SCAN0 gives ordered In0.4Ga0.4Al0.2Sb (I-4m2, No. 119) a theoretical band gap of 1.2 eV.
BLYP predicts that BaLa2Ru (R3m, No. 160) has a density of states within about 0.2 eV of the Fermi level of 0.731 states/eV per atom and a mean Fermi velocity of 2.475 10⁵ m/s.
SevenNet-0 (machine-learned potential) predicts that Sc6Al2CO (Fm-3m, No. 225) has a formation energy of -1.1 eV/atom.
As measured, ScNi2Sn (Fm-3m) has a = 6.228 Å (diffraction). DFT-r2SCAN predicts that L21 ScNi2Sn has a density of 7.796 g/cm³, a mean distance to the nearest neighbour of 2.689 Å, a lattice constant a of 6.210 Å and a mean distance from the Sc site to its 8 nearest neighbours of 2.689 Å.
DFT-r2SCAN predicts that Fr3CsCuBr3 (Amm2, No. 38) has a formation energy of -1.4 eV/atom.
DFT-PBEsol gives Y2Ni2Sn (Immm, No. 71) a density of states within about 0.2 eV of the Fermi level of 0.739 states/eV per atom, a Drude plasma energy (mean over directions) of 3.658 eV and a resistivity times mean free path, ρλ (mean over directions) of 15.03 10⁻¹⁶ Ω m².
DFT-PBEsol gives Cd3Pd3Zn2 (Immm) a transverse speed of sound in a polycrystal of 2.040 km/s and an elastic Debye temperature of 271.6 K.
MACE-MPA-0 (machine-learned potential) gives NbVRuC (P-3m1, No. 164) (remark: without LO-TO splitting) a highest zone-center phonon of 603 cm-1.
DFT-r2SCAN predicts that CsRb2Na3As2 (R-3m) has a volume of 38 Å³/atom.
vdW-DF-cx predicts that Cu4Ag4Ge (I4/mmm, No. 139) has a theoretical band gap of 0.0 eV.
GFN1-xTB (tight binding) predicts that Si5C (Cm, No. 8) has a volume of 18 Å³/atom.
DFT-r2SCAN gives NbMoSe3Te (P3m1, No. 156) (-2% (0001) biaxial strain) a density of states within about 0.2 eV of the Fermi level of 0.524 states/eV per atom.
DFT-r2SCAN gives Nb2V2CN3 (P2/m, No. 10) an electron-phonon coupling constant λ of 0.517 and an electrons' mean free path at 300 K of 3.721 nm.
DFT-PBEsol gives YCuOSe (P4/nmm, No. 129) an elastic Debye temperature of 332.9 K.
Experiment gives unstrained SiO2 (phase not stated) a band gap of 9.0 eV (indirect). DFT-HSE06 predicts that SiO2 (P6322) (+2.4% uniaxial strain along [0001], other dimensions held) has a theoretical band gap of 7.2 eV.
PET-OMat-S (machine-learned potential) predicts that Fe3Al2Ge (P-3m1, No. 164) has a volume of 12 Å³/atom.